{"formula": "monoclinic TaAsP", "sg": "C2/m, #12", "xc": "MACE-MPA-0 (machine-learned potential)", "volume per atom [Å^3/atom]": 16.9}
{"formula": "GeCr2SiTe6", "sg": "R3", "xc": "MACE-MPA-0+D3(BJ) (machine-learned potential)", "volume per atom [Å^3/atom]": 26.8}
{"formula": "orthorhombic tridymite (silicon dioxide)", "sg": "C222₁, #20", "xc": "r²SCAN", "volume per atom [Å^3/atom]": 14.9, "observed": "volume 15.08 Å³/atom (diffraction)"}
{"formula": "rhombohedral MgScAlO₄", "sg": "R3m, #160", "xc": "LDA", "volume per atom [Å^3/atom]": 10.5}